First-principles data

When PtNi$_{3}$SiGe$_{3}$ [Pm, monoclinic] (sheared by +4.5% between the [100] and [010] axes) is calculated with PBE, the average nearest-neighbor distance is 2.363 Å, the shortest Si nearest-neighbour distance is 2.313 Å and the distance from silicon to the furthest atom in its first coordination sphere is 2.865 Å.

We ran PBE on delta-WN (+1.2% [1-100] uniaxial strain) and found that its mean transverse strain ε$_{trans}$ is -0.280 %.

When wurtzite AlN is calculated with PBE, the volume is 10.6 Å³ per atom. In experiments on AlN (P63mc), the volume is 10.43 Å³/atom (diffraction).

When TiTaNb$_{2}$N$_{4}$ [P3m1, trigonal] is calculated with r2SCAN, the a is 2.957 Å, the cell parameter along the c axis is 10.94 Å, the ρ$_{calc}$ is 9.430 g/cm³, the average nearest-neighbor distance is 2.178 Å, the shortest N nearest-neighbour distance is 2.151 Å and the distance from nitrogen to the furthest atom in its first coordination sphere is 2.216 Å.

We ran SevenNet-l3i5 (machine-learned potential) on Mn$_{3}$FeNi$_{12}$ [P4/mmm, tetragonal] (+4.5% equibiaxial strain in (001), other strain components zero) and found that its strain energy is 53.13 meV per atom and its mean biaxial stress (tension positive) is 15.81 GPa.

We ran PBE on zincblende GaAs (-0.8% [110] uniaxial strain) and found that its softest optical mode frequency at q = 0 (negative if unstable) is 250.4 cm^-1.

We ran GFN1-xTB (tight binding) on ordered Hf$_{0.25}$Ti$_{0.75}$O$_{2}$ [Cm, monoclinic] (-1% biaxial strain parallel to (100)) (remark: doubtful) and found that its hole effective mass (harmonic mean over directions) is 4.171 m_0.

When Mg$_{2}$SnSiO$_{6}$ [R3, rhombohedral] (-1.5% biaxial strain parallel to (0001)) is calculated with rigid-ion Morse (force field), the strain energy is 6.313 meV per atom and the mean biaxial stress (tension positive) is -6.668 GPa.

We ran r2SCAN on ZnSnN$_{2}$ [R3m, rhombohedral] (-2% biaxial strain parallel to (0001)) and found that its strain component in the direction normal to (0001) is 1.256 %.

When C$_{3}$Si$_{5}$ [Amm2, orthorhombic] is calculated with PET-OMAD-S (machine-learned potential), the E$_{f}$ is 0.46 eV per atom.

We ran vdW-DF-C09 on Nb3Mo3CuAl [Pmm2] and found that its electronic density of states near the Fermi level (within about 0.2 eV) is 1.091 states/eV per atom.

When a sheet of HgVSe$_{2}$S (constrained to the HgPSe$_{2}$S lattice) is calculated with PBEsol, the effective mass of electrons is 0.75 m_0.

We ran AM05 on BiFeO$_{2}$S [P4mm, tetragonal] (remark: not the ground state) and found that its maximum spin magnetic moment on a single atom is 3.790 Bohr magnetons.

When wurtzite ZnS (-1.5% [1-100] uniaxial strain) is calculated with Stillinger-Weber (force field), the strain energy is 0.949 meV per atom and the uniaxial stress σ (positive in tension) is -1.051 GPa.

When CoCu$_{2}$ [P-3m1, trigonal] is calculated with MACE-MPA-0 (machine-learned potential), the volume is 11.6 Å³ per atom.

We ran LDA+SOC on ordered Mg$_{0.5}$Cd$_{0.5}$Se [P3m1, trigonal] and found that its calculated E$_{gap}$ is 0.91 eV.

When TaMo [R-3m, rhombohedral] (+3% biaxial strain parallel to (0001)) is calculated with r2SCAN, the a is 9.440 Å, the cell parameter along the c axis is 5.378 Å, the ρ$_{calc}$ is 13.29 g/cm³, the average nearest-neighbor distance is 2.689 Å, the shortest Ta nearest-neighbour distance is 2.689 Å and the distance from tantalum to the furthest atom in its first coordination sphere is 2.869 Å.

When Cd$_{2}$Hg$_{3}$ZnTe$_{6}$ [P3m1, trigonal] (P3m1 chemical order, 20% hetero-pairs) is calculated with r2SCAN, the volume is 34.3 Å³ per atom.

When Ni$_{5}$Al$_{3}$ [Cmmm, orthorhombic] (-3% biaxial strain parallel to (001)) is calculated with PBEsol (remark: doubtful: the k-mesh, or the interpolation on it, may be too coarse), the electronic density of states near the Fermi level (within about 0.2 eV) is 0.489 states/eV per atom.

We ran LDA on PdNi [P-6m2, hexagonal] (+1.5% biaxial strain parallel to (10-10)) and found that its net magnetic moment μ is 0.50 μB/atom.

We ran PBEsol on K$_{2}$PbSnO$_{3}$ [C2, monoclinic] (+1% biaxial strain parallel to (001)) and found that its distance from potassium to the furthest atom in its first coordination sphere is 3.012 Å and its strain component in the direction normal to (001) is -0.559 %.

We ran PBE on Ru$_{2}$Pt$_{2}$GeSi$_{3}$ [Pm, monoclinic] (remark: doubtful) and found that its electronic density of states near the Fermi level (within about 0.2 eV) is 0.114 states/eV per atom.

When rhombohedral BaTiO$_{3}$ [R3m, rhombohedral] is calculated with GW (G₀W₀@LDA), the calculated E$_{gap}$ is 4.25 eV. Experimentally, BaTiO3 (P4mm) has a band gap of 3.1 eV (bulk).

When InGaO$_{3}$ II (P = 6 GPa) is calculated with PBEsol, the volume is 11.2 Å³ per atom. Measurements on InGaO3 (P63/mmc) at ambient pressure find a volume of 11.42 Å³/atom (diffraction).